Q: What does r2SCAN+rVV10 give for a two-dimensional (2D) nanosheet of PbAs₂Se₂Te₂ in R3̄m (1 layer thick)?
A: The electron affinity χ is 4.44 eV.

Q: What does PW91 give for a (100)-oriented LaTi₂TaO₈ surface in I4̄m2 (film 7.1 angstroms in thickness)?
A: The electron affinity χ is 3.79 eV.

Task: estimate the DFT-PBEsol result for a (110)-oriented cubic aluminum phosphide surface (film 11.6 angstroms in thickness).
Answer: electron affinity χ 4.59 eV

Q: What does DFT-PBE give for a two-dimensional (2D) nanosheet of MoW₂S₆?
A: The electron affinity χ is 4.01 eV.

When the (110) surface of AlSb (F-43m) is measured, the electron affinity is 3.6 eV (single crystal, (110) face, 300 K).
Task: estimate the DFT-HSE06 result for a (110)-oriented aluminum antimonide surface in F4̄3m (film 6.5 angstroms in thickness).
Answer: electron affinity χ 4.96 eV

Task: estimate the vdW-DF-cx result for a two-dimensional (2D) nanosheet of MnCrAl₂O₄Cl₄ in Fmm2 (2 layers thick) (remark: doubtful).
Answer: electron affinity χ 6.06 eV

Q: What does PBE+D4 give for a sheet of In3Se2S in Cm (2 layers)?
A: The electron affinity χ is 4.58 eV.

Task: estimate the DFT-PBEsol result for a (112̄0)-oriented Ga₃AlPAs₃ surface in R3m (film 4.0 angstroms in thickness).
Answer: electron affinity χ 3.77 eV

Task: estimate the DFT-PBE result for a (100)-oriented monoclinic InGaO₃ surface in C2/m (film 6.5 angstroms in thickness).
Answer: electron affinity χ 4.90 eV

Task: estimate the DFT-r2SCAN result for a (110)-oriented zircon-type ZrSiO₄ surface (film 4.7 angstroms in thickness).
Answer: electron affinity χ 3.73 eV

Q: What does DFT-r2SCAN give for a two-dimensional (2D) nanosheet of Hf₂ZrS₄Te₂?
A: The electron affinity χ is 5.02 eV.

Task: estimate the DFT-HSE06 result for a (010)-oriented PdSeS surface in Pca2₁ (film 11.4 angstroms in thickness) (remark: doubtful: the step to a band edge, which was taken from another method's bands, may not hold here).
Answer: electron affinity χ 5.20 eV

Task: estimate the DFT-PBE result for the (100) surface of SrCdGeTe4 in P-42m (4.2 Å film).
Answer: electron affinity χ 4.00 eV

Task: estimate the HSE06@PBE result for a two-dimensional (2D) nanosheet of Sb₂Se₂Te in R3m (3 layers thick) (remark: doubtful).
Answer: electron affinity χ 4.11 eV

Q: What does DFT-r2SCAN give for a (001) slab of ferruccite (sodium tetrafluoroborate) (film 6.9 angstroms in thickness)?
A: The electron affinity χ is 0.92 eV.

Measurements on Mg0.2Zn0.8O (P63mc) find an electron affinity of 3.7 eV (film, UPS and UV-vis Tauc gap).
Q: What does HSEsol give for a (100)-oriented ordered Mg₀.₂Zn₀.₈O surface in C2/m (film 4.3 angstroms in thickness)?
A: The electron affinity χ is 4.70 eV.

Q: What does DFT-r2SCAN give for the (100) surface of LaZnSbO in P4/nmm (4.2 Å film)?
A: The electron affinity χ is 2.83 eV.

Experimentally, SiO2 (amorphous) has an electron affinity of 0.9 eV (300 K, approximate).
Q: What does HSE06@PBE give for a (001)-oriented α-cristobalite silica surface (film 7.1 angstroms in thickness)?
A: The electron affinity χ is 4.07 eV.

Task: estimate the DFT-HSE06 result for a neutral sulfur monovacancy in a sheet of zirconium disulfide (36 atoms/cell) (remark: doubtful: the k-mesh, or the interpolation on it, may be too coarse).
Answer: electron affinity χ 4.93 eV

Q: What does PBE0 give for a (110)-oriented ordered Sc₀.₅In₀.₅N surface in P4/mmm (film 4.5 angstroms in thickness)?
A: The electron affinity χ is 3.00 eV.

In experiments on ZrO2 (phase not stated), the electron affinity is 2.07 eV.
Task: estimate the revPBE result for a (100)-oriented monoclinic zirconia surface (film 15.2 angstroms in thickness).
Answer: electron affinity χ 3.45 eV

Task: estimate the HSE06@PBE result for a two-dimensional (2D) nanosheet of InGaSSe in Cm (2 layers thick) (remark: doubtful).
Answer: electron affinity χ 4.10 eV

Q: What does LAK give for a sheet of HfZrS4?
A: The electron affinity χ is 5.15 eV.

In experiments on InN (P63mc), the electron affinity is 5.7 eV.
Q: What does DFT-PBEsol give for a (112̄0)-oriented hexagonal indium nitride surface (film 7.1 angstroms in thickness)?
A: The electron affinity χ is 4.89 eV.